formula  space group  system  measured  theory  remark  result
ThNF (thorium nitride fluoride)  R-3m  +0.75% (0001) biaxial strain  -  r2SCAN  -  energy relative to the unstrained cell 1.522 meV/atom; mean in-plane stress, positive in tension 2.036 GPa
Ag3In2La  Cmmm  -  -  PET-MAD-S 1.6 (machine-learned potential)  -  lowest optical phonon at the zone centre (negative if imaginary) 32.16 cm⁻¹
ZnGeAs2 (zinc germanium arsenide)  R3m  -  ZnGeAs2 (I-42d): highest zone-centre phonon = 276 cm⁻¹ (room-temperature micro-Raman)  r2SCAN  without LO-TO splitting  highest zone-center phonon frequency 289 cm⁻¹
ordered MgS0.25Se0.75  Cm  -  -  r2SCAN  -  formation energy -1.51 eV per atom
Cl6CsInK2  R3  -  -  PBEsol  -  volume 33.8 Å³ per atom
W2Ru3Al  P4/mmm  -  -  WC  -  density of states within about 0.2 eV of the Fermi level 0.820 states/eV per atom
stannite-type Cu2GeHgS4  -  +1% (110) biaxial strain  -  r2SCAN  without LO-TO splitting  highest zone-center phonon frequency 366 cm⁻¹
Au6Hg2Pt3Zn  Cmm2  -2% (100) biaxial strain  -  PET-OMat-S (machine-learned potential)  -  energy relative to the unstrained cell 4.045 meV/atom; mean in-plane stress, positive in tension -1.923 GPa
CdZn4Te5  P3m1  +2% biaxial strain in the (0001) plane  -  PBEsol  -  lowest optical phonon at the zone centre (negative if imaginary) 15.39 cm⁻¹
N2SrTi  R-3m  -  -  PBEsol  -  density 5.452 g/cm³; mean distance to the nearest neighbour 2.235 Å; lattice constant a 3.168 Å; lattice constant c 17.19 Å; mean distance from the Ti site to its 6 nearest neighbours 2.132 Å
MoNbRu  P3m1  -  -  SevenNet-l3i5 (machine-learned potential)  -  elastic constant C44 27.38 GPa; Poisson's ratio (Hill average) 0.398; longitudinal speed of sound in a polycrystal 5.031 km/s; transverse speed of sound in a polycrystal 2.075 km/s; elastic Debye temperature 277.5 K
GaPd7  Fm-3m  -  -  PBEsol+DMFT  -  largest lasting moment of a d shell in the paramagnet 0.088 μB; largest instantaneous moment of a d shell 0.721 μB; mass enhancement of the quasiparticles 1.182